compound & space group & case & functional & remark & result & measured \\
\hline
3R-MoTe$_2$ & #160 & 2D sheet, 1 layer & LDA & - & formation energy -0.26 eV atom⁻¹ & - \\
PbSnO$_2$ & #119 & neutral lead vacancy, 32-atom cell, from the pure elements & MACE-MPA-0 (machine-learned potential) & doubtful: it includes the strain energy of another functional's geometry & E$_{form}$ 1.82 eV & - \\
ScHf$_5$ & #189 & tantalum incorporated on the scandium sublattice, 1 in 6 & PBEsol & - & electronic DOS in a window of about ±0.4 eV centered on the Fermi energy 0.862 states/eV per atom & - \\
1T-SnSSe & - & 2D sheet, 3 layers & PBEsol+D3(BJ)+SOC & doubtful & CBM depth below vacuum 5.75 eV & - \\
InGaAlSb$_3$ & #156 & neutral antimony vacancy (next to 3 Al and 1 Ga), 24-atom cell & PBEsol & - & average displacement of first-nearest-neighbor atoms away from the defect site -0.289 Å; maximum host-atom displacement 1.088 Å & - \\
rock-salt CsCl & - & - & PBE & - & calculated largest energy gap near the Fermi level 4.916 eV; calculated gap between the highest occupied and lowest unoccupied levels 4.916 eV & CsCl (Pm-3m): band gap 8.3 eV \\
Hf$_2$Si & #140 & neutral silicon vacancy, 24-atom cell, Si-rich & PET-OMat-S (machine-learned potential) & - & E$_{form}$ 3.28 eV & - \\
InGaAl2S6 & No. 8 & (0 1 0) surface, 7.4 Å film & HSE06@PBE & - & calculated band-gap energy 1.75 eV & - \\
HfZrC$_2$ & #166 & chlorine incorporated on the carbon sublattice, 1 in 14 & PBEsol & - & electronic DOS in a window of about ±0.4 eV centered on the Fermi energy 0.194 states/eV per atom & - \\
Sc3AlN4 & R-3m & (11-20) surface, 6.2 Å film & PBE & doubtful: it includes the strain energy of another functional's geometry & specific surface energy 2.40 J m⁻² & - \\
Ti$_2$SiGeO$_8$ & #71 & neutral titanium vacancy, 36-atom cell, from the pure elements & r²SCAN+rVV10 & doubtful: it includes the strain energy of another functional's geometry & E$_{form}$ 15.28 eV & - \\
1H-CaAlSi & - & - & PBE & - & volume 22.4 Å³ per atom & - \\
TaV2Mn3Sn2 & Amm2 & - & PBE & - & net magnetization 0.57 μB per atom & - \\
LiAgSe & #4 & - & WC & - & calculated gap between the highest occupied and lowest unoccupied levels 0.000 eV & - \\
CsRbAl$_2$As$_2$O$_7$ & #44 & - & LDA & - & CBM effective mass 1.15 m_0 & - \\
ScVAl2 & Pmmm & (110) surface, 9.1 Å film & PBE & - & electronic DOS in a window of about ±0.2 eV centered on the Fermi energy 1.200 states/eV per atom & - \\
Pb$_2$CO$_3$Br$_2$ & #127 & tellurium incorporated on the bromine sublattice (13-fold site), 1 in 8 & SCAN & - & largest local spin magnetic moment μ$_{spin}$ 0.418 μ_B & - \\
Ti$_4$NbN$_5$(100) surface & #87 & 10.2 Å film & PBE & - & work function φ 2.98 eV & - \\
Al$_3$P$_2$As(100) surface & #119 & 3.9 Å film & PBE & - & CBM depth below vacuum 3.73 eV & - \\
SrAl$_2$Si$_2$(10-11) surface & #164 & 13.0 Å film & PBEsol & - & specific surface energy 0.65 J m⁻² & - \\
GaPb$_2$Sn$_2$(100) surface & #13 & 6.1 Å film & PBE & - & work function φ 3.58 eV & - \\
1T-TiSe$_2$ & #164 & 2D sheet, 3 layers & PBE+D3(BJ) & - & work function φ 5.36 eV & - \\
YSc4N5 & I4/m & (001) surface, 9.1 Å film & PBE & doubtful: it includes the strain energy of another functional's geometry & specific surface energy 1.04 J m⁻² & - \\
SnGeSi$_4$ & #44 & neutral silicon vacancy (next to 2 Ge and 2 Si), 30-atom cell & revPBE & - & calculated gap between the highest occupied and lowest unoccupied levels 0.000 eV & - \\